Task: estimate the DFT-PBE result for AuHO₂ (Pmn2₁).
Answer: density 7.245 g/cm³, mean distance to the nearest neighbour 1.396 Å, lattice constant a 3.084 Å, lattice constant b 4.572 Å, lattice constant c 7.476 Å and mean distance from the Au site to its 6 nearest neighbours 2.230 Å

Task: estimate the DFT-PBE result for InCrO3 (R3c) (+2% biaxial strain in the (10-10) plane).
Answer: lattice constant c 14.13 Å, density 6.192 g/cm³, mean distance to the nearest neighbour 2.029 Å, shortest distance from O to its first shell of neighbours 1.993 Å, longest distance from O to its first shell of neighbours 2.310 Å and strain normal to the (10-10) plane -1.631 %

Task: estimate the SevenNet-0 (machine-learned potential) result for trirutile-type magnesium tantalate (uniaxial ε_[001] = +1.6%, ε_⊥ = 0).
Answer: energy relative to the unstrained cell 3.026 meV/atom and uniaxial stress, positive in tension 5.096 GPa

Q: What does HSE06@PBE give for ordered Ga₀.₂₅Al₀.₇₅N (P4̄m2) (under an applied pressure of 10 GPa)?
A: The calculated band gap is 4.56 eV.
When Ga0.25Al0.75N (alloy, wurtzite, P63mc) is measured, the band gap is 5.25 eV (film, 300 K, deep-UV photoluminescence).

Q: What does LAK give for LiFePO4 (Pnma) (+1% biaxial strain in the (001) plane)?
A: The largest spin moment on one atom is 3.681 μB.
Experiment gives unstrained LiFePO4 (olivine, Pnma) an ordered moment of 3.93 μB (single crystal, for Fe, 10 K, single-crystal neutron diffraction).

Q: What does PET-OMat-S (machine-learned potential) give for Al3AsSb2 (I-4m2)?
A: The formation energy is -0.23 eV/atom.

Task: estimate the DFT-PBE result for CdMnO₂ (C2/m) ([100] axis strained uniaxially by -0.8%).
Answer: largest spin moment on one atom 4.359 μB, energy relative to the unstrained cell 0.286 meV/atom and uniaxial stress, positive in tension -0.819 GPa

Task: estimate the DFT-r2SCAN result for HfZr2GeO8 (Amm2).
Answer: calculated smallest direct gap 3.226 eV

Task: estimate the Stillinger-Weber (force field) result for ordered Cd₀.₅Zn₀.₅S (P4̄m2) (biaxially strained by -1.5% in the (001) plane).
Answer: volume 21.8 Å³/atom

Q: What does HSE06@PBE give for a nanosheet of bismuth telluride?
A: The ionization energy is 5.68 eV.

Q: What does DFT-r2SCAN give for PbSnF2Br2 (P4mm)?
A: The calculated smallest direct gap is 2.658 eV.

Q: What does DFT-PBE give for Al₃CoIr₂ (C2/m) ([010] axis strained uniaxially by -1.2%)?
A: The calculated band gap is 0.00 eV.

Task: estimate the DFT-PBEsol result for AgCu₅Pt₂ (Cmmm) (biaxially strained by +1.5% in the (010) plane).
Answer: lattice constant a 7.339 Å, lattice constant b 7.427 Å, lattice constant c 3.845 Å, density 12.93 g/cm³, mean distance to the nearest neighbour 2.582 Å and shortest distance from Ag to its first shell of neighbours 2.610 Å

Q: What does DFT-PBEsol give for InNbS4 (R-3m)?
A: The lattice constant a is 4.309 Å, the lattice constant c is 22.14 Å, the density is 4.700 g/cm³ and the mean distance to the nearest neighbour is 2.548 Å.

Q: What does GW (G0W0@PBE) give for AlB₃N₄ (P3m1) (biaxially strained by +1% in the (112̄0) plane)?
A: The calculated band gap is 4.95 eV.

Q: What does MACE-MPA-0 (machine-learned potential) give for AsClCu₂ (P3m1) (biaxially strained by +2% in the (0001) plane)?
A: The energy relative to the unstrained cell is 2.526 meV/atom and the mean in-plane stress, positive in tension is 1.086 GPa.

Task: estimate the PET-OMAD-S (machine-learned potential) result for Al₂InSb₃ (P3m1) ([11̄00] axis strained uniaxially by +1.5%).
Answer: lowest optical phonon at the zone centre (negative if imaginary) 36.64 cm⁻¹

Q: What does DFT-PBEsol give for TiWAl (P-6m2) (at 7.5 GPa)?
A: The volume is 14.9 Å³/atom.

Q: What does DFT-PBE give for Al₃As₂InP₂ (Pm) (biaxially strained by +2.4% in the (001) plane)?
A: The lowest optical phonon at the zone centre (negative if imaginary) is 56.62 cm⁻¹.

Q: What does SevenNet-l3i5 (machine-learned potential) give for P₄Si₂Sr₃ (C2/c)?
A: The shear modulus (Hill average) is 25.16 GPa, the Young's modulus (Hill average) is 64.07 GPa, the Poisson's ratio (Hill average) is 0.273, the longitudinal speed of sound in a polycrystal is 4.989 km/s, the transverse speed of sound in a polycrystal is 2.787 km/s and the elastic Debye temperature is 314.9 K.

Task: estimate the DFT-PBEsol result for CoRh (P6̄m2).
Answer: volume 12.3 Å³/atom

Q: What does DFT (LDA) give for Al₂Mo (I4₁/amd) (under an applied pressure of 2 GPa) (remark: doubtful: the average over energy may be far from the value at the Fermi level itself, and can even change the other way)?
A: The density of states within about 0.4 eV of the Fermi level is 0.782 states/eV per atom.

Task: estimate the r²SCAN+D3(BJ) result for SnF2Br2 (Cmmm) (+2.4% biaxial strain in the (010) plane, other dimensions held).
Answer: mean electron effective mass 0.44 m_e

Q: What does LAK give for fluorite-type cobalt disilicide?
A: The lowest optical phonon at the zone centre (negative if imaginary) is 329.0 cm⁻¹.

Task: estimate the DFT-PBE result for ordered Sn₀.₅Ge₀.₅Se (R3̄m) (under biaxial strain of +1% in the (0001) plane, other dimensions fixed).
Answer: energy relative to the unstrained cell 1.883 meV/atom and mean in-plane stress, positive in tension 1.162 GPa

Q: What does DFT-r2SCAN give for Pd₃Pt₅Si₈ (Pm) (under an applied pressure of 4.5 GPa)?
A: The density of states within about 0.4 eV of the Fermi level is 0.229 states/eV per atom.

Task: estimate the optB88-vdW result for ordered Hf₀.₂Ti₀.₈Se₂ (P3̄m1) (biaxially strained by -3.6% in the (0001) plane).
Answer: density of states within about 0.4 eV of the Fermi level 0.289 states/eV per atom, energy relative to the unstrained cell 26.25 meV/atom and mean in-plane stress, positive in tension -5.157 GPa

Task: estimate the MACE-MPA-0 (machine-learned potential) result for MnTiO3 (R3c) (+1.5% biaxial strain in the (0001) plane).
Answer: volume 11.6 Å³/atom
When unstrained MnTiO3 (R-3) is measured, the volume is 10.89 Å³/atom (diffraction).

Task: estimate the DFT (LDA) result for SeTeV (P6̄m2) (under biaxial strain of -3.6% in the (0001) plane, other dimensions fixed).
Answer: net magnetic moment 0.18 μB/atom

Task: estimate the PBE+D3(BJ) result for MoSSe (P-6m2).
Answer: lowest optical phonon at the zone centre (negative if imaginary) 33.47 cm⁻¹

Task: estimate the DFT-PBE result for B₃InN₄ (R3m) (under an applied pressure of 3 GPa).
Answer: density of states within about 0.2 eV of the Fermi level 0.134 states/eV per atom

Q: What does GW (G0W0@PBE) give for S₄Se₂Zr₃ (P1̄)?
A: The calculated band gap is 1.40 eV.